DFT results

Calculations on monoclinic tricalcium divanadate [C2/m] with r2SCAN+U yield a volume per atom of 12.9 Å^3/atom.

With r2SCAN+rVV10, we obtain for CaCu2S2 [P-3m1] a volume per atom of 16.8 Å^3/atom.

With r2SCAN+rVV10, we obtain for trigonal La3Sb2P [P-3m1] (no spin) a volume per atom of 32.3 Å^3/atom.

Experimentally, Ti3Ga (P63/mmc) has a volume of 16.54 Å³/atom (diffraction). Calculations on D019 Ti3Ga [P63/mmc] with DFT (r2SCAN) yield a volume per atom of 16.2 Å^3/atom.

Calculations on monoclinic Ga3AlNb12O36 [Cm] with r2SCANh yield a volume per atom of 11.9 Å^3/atom.

Experiment gives Na2AgSb (Cmcm) a volume of 26.50 Å³/atom (diffraction). Calculations on orthorhombic Na2AgSb [Cmcm] with DFT (r2SCAN) yield a volume per atom of 26.1 Å^3/atom.

With r2SCAN+rVV10, we obtain for tetragonal MgHgCd2S4 [I-42m] a volume per atom of 24.5 Å^3/atom.

Calculations on orthorhombic Ba4MgAg3 [Pmm2] with DFT (r2SCAN) yield a volume per atom of 38.6 Å^3/atom.

With DFT (r2SCAN), we obtain for tetragonal V54S [P4/mmm] (no spin) a volume per atom of 13.3 Å^3/atom.

Calculations on Ni3Sn-type GdAl3 with DFT (r2SCAN) yield a volume per atom of 19.9 Å^3/atom.

With DFT (r2SCAN), we obtain for monoclinic KV3O7 [C2/m] a volume per atom of 12.9 Å^3/atom.

Calculations on monoclinic Ca3HfV12O32 [C2/m] with hybrid DFT (HSE06) yield a volume per atom of 13.2 Å^3/atom.

Calculations on Nb4AlC3 MAX phase with DFT (r2SCAN) yield a volume per atom of 13.0 Å^3/atom.

With DFT (r2SCAN), we obtain for orthorhombic Ba24Sr11ZrO36 [Pmmm] a volume per atom of 19.6 Å^3/atom.

Calculations on monoclinic YBi7V24O72 [C2] with DFT (r2SCAN) yield a volume per atom of 15.2 Å^3/atom.

With DFT (r2SCAN), we obtain for rhombohedral MnCo3Si4 [R3] a volume per atom of 10.8 Å^3/atom.

Experimentally, Li2CaHfF8 (I-4) has a volume of 11.43 Å³/atom (diffraction). With DFT (r2SCAN), we obtain for tetragonal Li2CaHfF8 [I-4] a volume per atom of 11.3 Å^3/atom.

With DFT (r2SCAN), we obtain for Y8GaB32 [Imm2] (no spin) a volume per atom of 10.3 Å^3/atom.

Experimentally, LaSc3(BO3)4 (Cc) has a volume of 11.10 Å³/atom (diffraction). With hybrid DFT (HSE06), we obtain for β-lanthanum scandium borate [R32] a volume per atom of 11.1 Å^3/atom.

Measurements on LaCuSe2 (P21/c) find a volume of 23.06 Å³/atom (diffraction). Calculations on monoclinic LaCuSe2 [P2_1/c] with DFT (r2SCAN) yield a volume per atom of 23.4 Å^3/atom.

In experiments on La2CCl (R-3m), the volume is 23.54 Å³/atom (diffraction). Calculations on rhombohedral La2CCl [R-3m] with DFT (r2SCAN) yield a volume per atom of 23.7 Å^3/atom.

As measured, GeAsSe (Pnna) has a volume of 24.94 Å³/atom (diffraction). Calculations on orthorhombic GeAsSe [P222_1] with r2SCAN+rVV10 yield a volume per atom of 26.1 Å^3/atom.

Calculations on cubic Pt8Ga7Sn8Te [F-43m] with DFT (r2SCAN) yield a volume per atom of 20.5 Å^3/atom.

Calculations on orthorhombic ordered Mg1.5Zn1.5Ga4 [Immm] with DFT (r2SCAN) yield a volume per atom of 17.4 Å^3/atom.

Calculations on TaGa [P4/mmm] with DFT (r2SCAN) yield a volume per atom of 16.3 Å^3/atom.

With DFT (r2SCAN), we obtain for monoclinic BaTiN2 [P2_1/c] a volume per atom of 18.0 Å^3/atom.

Calculations on Zr4ZnGa10Al [P4mm] with DFT (PBEsol) yield a volume per atom of 16.7 Å^3/atom.

Calculations on MgHg15Be16Te32 [I-4] with HSEsol yield a volume per atom of 27.1 Å^3/atom.

With r2SCAN+rVV10, we obtain for cubic Hf4BN3 [Pm-3m] a volume per atom of 12.0 Å^3/atom.

With hybrid DFT (HSE06), we obtain for cubic RhSbS [P2_13] a volume per atom of 18.2 Å^3/atom.

With DFT (r2SCAN), we obtain for monoclinic YbHf2Zr2N4 [C2/m] a volume per atom of 13.5 Å^3/atom.

With DFT (r2SCAN), we obtain for tetragonal Zr2GaSb3 [P-4m2] a volume per atom of 22.6 Å^3/atom.